Simulation summary

crystal  symmetry  case  theory  remark  conduction band minimum below the vacuum level [eV]  measured
monoclinic HfZrO4 (hafnium zirconate)  P21/m  (0 1 0) facet, slab thickness = 5.4 Å  PBE  -  2.5  -
GeSe (germanium(II) selenide)  -  freestanding sheet  HSE06  -  3.1  -
CdTe (cadmium(II) telluride)  -  (1 1 0) facet, slab thickness = 7.0 Å  LAK  -  3.6  CdTe (F-43m): electron affinity 4.28 eV
AgAlO2  P63/mmc  (11-20) surface, 4.3 Å film  PBEsol  -  3.7  -
CsKPtCl3Br3  R3m  (11-20) surface, 3.7 Å film  PBEsol  -  4.5  -
α-SnO  P4/nmm  sheet, 1 layer  LDA  -  2.5  SnO (P4/nmm): electron affinity 3.8 eV (printed film about 4 nm thick, UPS)
monoclinic HfSSe  Cm  freestanding sheet, 1-layer-thick film  HSE06@PBE  -  4.7  -
WMoSeS2Te  -  freestanding sheet  PBEsol  doubtful  4.5  -